Computed values

| Crystal | Space group | Case | Theory | Remark | Result | measured |
|---|---|---|---|---|---|---|
| Sn impurity in strained Si(001) under Sb (ε = +3.35%, Δμ_Sb = −0.39 eV) | - | - | DFT-r2SCAN | - | surface energy 0.669 J/m²; clearing potential -1.14 eV; distance to a phase boundary 0.69 eV; segregation energy -0.266 eV | - |
| HfN on nitride planes Al·Al·Al·Al·Al·Al·Al·Al·Al·Al·Al·Ga·Ga on GaN at −1% strain | - | - | LDA | planes in order from the GaN | sheet density 32.5 10¹²/cm²; mean barrier height 1.34 eV; least buckling of a nitride plane 0.56 Å; depth of the electron gas 10.3 Å; subband splitting 0.306 eV | - |
| HfNF | Fddd, #70 | (011) face, alternative slab cut | DFT-r2SCAN | may be polar | surface energy 1.29 J/m² | - |
| SrAl2Se4 | Cccm | - | DFT-r2SCAN | - | density 4.00 g/cm³; energy above competing phases -80 meV/atom; cohesive energy 4.20 eV/atom | - |
| KPb2(CO3)2F | P63/mmc, #194 | - | HSE06+D3 | - | calculated band gap 4.44 eV | band gap 3.9 eV (UV-vis absorption edge) |
| Y2Ru2Al | Cmce | - | DFT-r2SCAN | - | formation energy -0.49 eV per atom | - |
| Li2Hf(CN2)3 | R-3c, #167 | - | DFT-r2SCAN | - | density 3.77 g/cm³; energy above competing phases -20 meV/atom; cohesive energy 5.81 eV/atom | - |
| LaPt3 | Pm-3m, #221 | - | r2SCAN+rVV10 | - | formation energy -0.87 eV per atom | - |
| Na3TlI4 | Cmmm, #65 | - | r2SCAN+rVV10 | - | net magnetic moment 0.00 μB per atom | - |
| LAU-type AlPO4 at 270 K and 1 bar | - | - | PBE-D3(BJ) | - | energy above the quartz form 11.3 kJ/mol per T | - |
| DyRu2SiC | Cmcm, #63 | - | DFT-r2SCAN | 4f moments left out | net magnetic moment 0.00 μB per atom | - |
| ThNAt | P4/nmm | - | r2SCAN+D4 | - | volume 27.8 Å³ per atom | - |
| Nb2TeSe2O13 | C2, #5 | - | HSE06+D3 | - | calculated least direct gap 4.57 eV; density 4.49 g/cm³; energy above competing phases 42 meV/atom | - |
| Ti4CH3 | R-3m, #166 | - | r2SCAN+rVV10 | - | formation energy -0.58 eV per atom | - |
| SrZnCl4 | I41/a, #88 | - | r2SCAN+rVV10 | - | volume 24.9 Å³ per atom | - |
| ScInF6 | R-3 | - | r2SCAN+rVV10, averaged at 300 K | - | mean hole mass 9.89 mₑ | - |
| NbN on 2.5 nm HfO2 and 0.4 nm SiO2, oxygen plane with 3 N, contact plane with 4 Pt | - | - | DFT-PBE | - | work of separation 2.70 J/m² | - |
| Ba3NPo | Pm-3m, #221 | - | r2SCAN+rVV10 | - | volume 33.4 Å³ per atom | - |
| GdTeI | Pmmn | - | r2SCAN+rVV10 | - | largest atomic moment 7.02 μB; magnetisation 0.00 T; lead of parallel spins over the best other order -4 meV per magnetic atom | - |
| Lu5Pt3 | P63/mcm, #193 | - | DFT-r2SCAN | - | volume 22.1 Å³ per atom | - |
| Mg2Zr | P63/mmc, #194 | - | DFT-r2SCAN | - | volume 22.1 Å³ per atom | - |
| Cs2Zn3S4 | P42/mcm, #132 | - | DFT-r2SCAN | - | volume 25.6 Å³ per atom | - |
| BaAu | I41/amd | (001) surface | DFT-PBE | - | surface energy 0.32 J/m² | - |
| LiSbO3 | Pnna, #52 | - | DFT-HSE06 | - | calculated band gap 4.24 eV | - |
| Ba2Cu2ThTe5 | C2/m | - | r2SCAN+rVV10 | - | formation energy -1.32 eV per atom | - |
| NaBaH3 | Imma, #74 | - | DFT-r2SCAN | - | formation energy -0.47 eV per atom | - |
| KOs2B2 | I4/mmm | (001) surface, another cut | DFT-r2SCAN | - | surface energy 0.78 J/m² | - |
| InP on GaInAs2 (ε = +0.5%) with cation-first stacking | - | - | DFT-PBEsol | - | size of the barrier's strain 0.423 % | - |
| HfSnO4 | P21212 | - | DFT-r2SCAN | - | calculated band gap 3.80 eV | - |
| Ta3Ir2Pd7 | C2/m | - | DFT-r2SCAN | - | density 15.30 g/cm³; energy above competing phases 67 meV/atom; cohesive energy 6.04 eV/atom; states at Fermi level 0.55 per eV per atom | - |
| InAs on GaInAs2 (ε = +0.25%) with cation-first stacking | - | - | DFT-PBEsol | - | size of the barrier's strain 3.27 % | - |
| CsN3 | Pnma | - | r2SCAN+rVV10 | - | formation energy -0.22 eV per atom | CsN3 (I4/mcm): formation enthalpy -4.7 kcal/mol (298 K) |